First-principles data

| Compound | Symmetry | Case | Theory | Remark | Result | experiment |
|---|---|---|---|---|---|---|
| orthorhombic OsB2 | Pmmn | +2% biaxial strain in the (001) plane, other dimensions held | DFT-r2SCAN | - | mean distance to the nearest neighbour 1.970 Å; shortest distance from Os to its first shell of neighbours 2.174 Å; longest distance from Os to its first shell of neighbours 2.311 Å | - |
| ordered ZnS₀.₇₅Te₀.₂₅ | Cm, no. 8 | - | r2SCAN+SOC | doubtful: it includes the strain energy of another functional's geometry | energy of formation -0.8 eV/atom | - |
| Ga4PSb3 | Cmmm | - | DFT-PBEsol | - | density of states within about 0.2 eV of the Fermi level 0.495 states/eV per atom | - |
| TiNb2Mo3 | Cmm2 | - | MACE-MPA-0 (machine-learned potential) | - | lowest optical phonon at the zone centre (negative if imaginary) 54.94 cm⁻¹ | - |
| AgSnSb₂ | Cmmm, no. 65 | - | mBEEF | - | mean Fermi velocity 8.808 10⁵ m/s | - |
| TaTiMo₁₀ | P1̄, no. 2 | - | DFT-r2SCAN | - | volume 16 Å³/atom | - |
| CaCd₅As₄ | P3̄m1, no. 164 | - | DFT-PBEsol | - | density of states within about 0.2 eV of the Fermi level 0.159 states/eV per atom; shear modulus (Hill average) 9.49 GPa; Young's modulus (Hill average) 27.00 GPa; elastic constant C11 91.18 GPa; elastic constant C12 55.88 GPa; elastic constant C13 36.05 GPa | - |
| Cd₄S₂SeTe | P4̄m2, no. 115 | - | Stillinger-Weber (force field) | - | lowest optical phonon at the zone centre (negative if imaginary) 62.66 cm⁻¹ | - |
| Al₂Ga₂Sb₃As | P3m1, no. 156 | - | SCAN+rVV10 | doubtful: the cell isn't fully relaxed | hole mass (harmonic mean over directions) 0.094 m_e | - |
| iron digermanide | I4/mcm, no. 140 | at 3 gigapascals | DFT-PBEsol | - | density of states within about 0.2 eV of the Fermi level 0.493 states/eV per atom; spin polarisation near the Fermi level -28.68 %; largest spin moment on one atom 1.133 μB | FeGe2 (I4/mcm) at ambient pressure: ordered moment = 1.2 μB (for Fe) |
| Hf₂TiSSe₅ | Cm, no. 8 | - | optB88-vdW | - | energy of formation -1.4 eV/atom | - |
| WTi₃SSe₇ | P3m1, no. 156 | - | HSE06+D3(BJ) | doubtful: it includes the strain energy of another functional's geometry | energy of formation -1.0 eV/atom | - |
| Sc₃Ge | Pm3̄m, no. 221 | - | TPSS | - | energy of formation -0.4 eV/atom | - |
| ZrSn₃S₆Se₂ | R3̄m, no. 166 | - | PET-MAD-S 1.6 (machine-learned potential) | - | energy of formation -0.8 eV/atom | - |
| Sr₂PdGa₃ | P6̄m2, no. 187 | - | DFT-r2SCAN | - | volume 25 Å³/atom | - |
| Zn2HgGe3As6 | C2 | - | HSEsol | - | theoretical band gap 0.0 eV | - |